compound; space group; system; functional; remark; result; measured
KLiPdCl6; P312; -0.8% biaxial strain in the (11-20) plane; DFT-PBEsol; -; "lowest optical phonon at the zone centre (negative if imaginary) 36.82 cm⁻¹; mean electronic relative permittivity 3.615; long-wavelength refractive index (mean over directions) 1.901"; -
trigonal LaAgCdP2 (lanthanum silver cadmium phosphide); P3m1, No. 156; -; SCAN; -; formation energy -0.82 eV per atom; -
rhombohedral BaPdH2 (barium palladium hydride); R-3m, No. 166; -; PET-OMat-S (machine-learned potential); without LO-TO splitting; highest zone-center phonon frequency 1792 cm⁻¹; -
orthorhombic AuAgO2 (gold silver oxide); Pmna, No. 53; -; DFT-PBEsol; -; formation energy -0.14 eV per atom; -
cubic ordered CoSi1.5Ge0.5; Pn-3m, No. 224; -; LAK; doubtful: it includes the strain energy of another functional's geometry; formation energy -0.05 eV per atom; -
trigonal GeGaAsS; P3m1, No. 156; -; PET-OMAD-S+D3(BJ) (machine-learned potential); -; bulk modulus 42 GPa; -
rhombohedral GeSb2Se2Te2; R-3m, No. 166; -; DFT (LDA); -; "elastic constant C33 85.46 GPa; elastic constant C44 56.41 GPa; Poisson's ratio (Hill average) 0.253; longitudinal speed of sound in a polycrystal 3.985 km/s; transverse speed of sound in a polycrystal 2.292 km/s; elastic Debye temperature 255.4 K"; -
tetragonal TaWRu6 intermetallic; P4/mmm, No. 123; -; BEEF-vdW; -; calculated band gap 0.00 eV; -
Na3RbAg2Bi2; Pm; -; BLYP; -; formation energy -0.36 eV per atom; -
monoclinic Sr2CaCo3Si6 (strontium calcium cobalt silicide); C2/m, No. 12; -; DFT (r2SCAN); -; volume 18.1 Å³ per atom; -
tetragonal ordered Sr0.75Ca0.25NiC; I-42m, No. 121; -; DFT-PBEsol; -; "density of states within about 0.4 eV of the Fermi level 0.462 states/eV per atom; shear modulus (Hill average) 40.61 GPa; Young's modulus (Hill average) 106.6 GPa; highest zone-centre vibration of the computed cell 797.7 cm⁻¹; energy of mixing from CaNiC and SrNiC in the P42/mmc structure 4.654 meV/atom; Poisson's ratio (Hill average) 0.312"; -
monoclinic CoNi3Pd2 intermetallic; P2/m, No. 10; -; DFT-PBEsol; -; "density 10.38 g/cm³; mean distance to the nearest neighbour 2.487 Å; lattice constant a 4.393 Å; lattice constant b 2.600 Å; lattice constant c 6.278 Å; β of the conventional cell 92.69 °"; -
orthorhombic Mn2B2Si; Cmmm, No. 65; -; DFT-PBEsol; without LO-TO splitting; highest zone-center phonon frequency 959 cm⁻¹; -
Pb4MgS3Se2; I4mm; -; hybrid DFT (HSE06); -; "lattice constant a 4.212 Å; lattice constant c 29.72 Å; density 6.975 g/cm³; mean distance to the nearest neighbour 2.754 Å"; -
triclinic MgZn5S2Se2Te2; P1, No. 1; -; r2SCAN+D4; -; mean electron effective mass 0.16 electron masses; -
tetragonal YInP2O8; I-4m2, No. 119; -; DFT (r2SCAN); -; bulk modulus 153 GPa; -
monoclinic ordered Na0.5Li0.5CaAs0.5P0.5; Pm, No. 6; superlattice with 2/2 periodicity; PET-OMat-S (machine-learned potential); -; bulk modulus 36 GPa; -
tetragonal MgTa2Sn intermetallic; P4/mmm, No. 123; -; optB86b-vdW; -; volume 18.8 Å³ per atom; -
rhombohedral LiSr2O6I; R-3, No. 148; -; DFT-PBEsol; -; "elastic constant C33 181.5 GPa; elastic constant C44 41.52 GPa; Poisson's ratio (Hill average) 0.399; longitudinal speed of sound in a polycrystal 4.530 km/s; transverse speed of sound in a polycrystal 1.860 km/s; elastic Debye temperature 271.1 K"; -
orthorhombic TiSSe; Pmn21, No. 31; -; rVV10; -; volume 21.5 Å³ per atom; -
L21 Co2FeAl; -; uniaxial [001] strain of -1.2%; DFT (r2SCAN); -; volume 11.3 Å³ per atom; -
Cs5H3F2; C2/m; +1.2% biaxial strain in the (001) plane; hybrid DFT (HSE06); -; calculated band gap 3.90 eV; -
rhombohedral ordered Cd0.4Hg0.4Zn0.2S; R3m, No. 160; -0.75% (0001) biaxial strain; hybrid DFT (HSE06); -; "lattice constant a 4.072 Å; lattice constant c 50.83 Å; density 5.813 g/cm³; mean distance to the nearest neighbour 2.485 Å; shortest distance from S to its first shell of neighbours 2.339 Å; longest distance from S to its first shell of neighbours 2.544 Å"; -
rhombohedral CoNi3 intermetallic; R-3m, No. 166; +1.6% (0001) biaxial strain; HISS; doubtful: it relaxed to a cell whose proportions differ from the given one's by over 8%; "density of states within about 0.2 eV of the Fermi level 0.278 states/eV per atom; spin polarisation near the Fermi level -25.23 %; largest spin moment on one atom 1.997 μB; energy relative to the unstrained cell 4.051 meV/atom; mean in-plane stress, positive in tension 3.212 GPa"; unstrained CoNi3 (alloy, Fm-3m): ordered moment = 1.9 μB (for Co, neutron diffuse scattering)
cubic Cs2NaRhCl6 (cesium sodium rhodium chloride); Fm-3m, No. 225; -; DFT (r2SCAN); -; volume 27.4 Å³ per atom; -
AuSn2Sb; C2/m; -; hybrid DFT (HSE06); -; calculated band gap 0.00 eV; -
PbGe5Si2; Pmm2; -; GFN1-xTB (tight binding); -; lowest optical phonon at the zone centre (negative if imaginary) 20.27 cm⁻¹; -
wurtzite aluminium phosphide; -; under 2 GPa; HSE06+BSE; -; refractive index at 589 nm with excitons 3.105; AlP (zincblende, F-43m) at ambient pressure: refractive index = 3 (300 K)
orthorhombic BiGaO3 (bismuth gallium oxide); Pcca, No. 54; +1.5% (010) biaxial strain; DFT-PBEsol; -; "energy relative to the unstrained cell 2.201 meV/atom; mean in-plane stress, positive in tension 1.659 GPa"; -
Mg2SSe; I-42d; -; PET-OMAD-S (machine-learned potential); -; volume 24.3 Å³ per atom; -
tetragonal Li2MgH4 (lithium magnesium hydride); I4/mmm, No. 139; -; DFT (r2SCAN); -; formation energy -0.26 eV per atom; -
hexagonal WTi4C5 (tungsten titanium carbide); P-6m2, No. 187; -; DFT (r2SCAN); -; density of states within about 0.2 eV of the Fermi level 0.397 states/eV per atom; -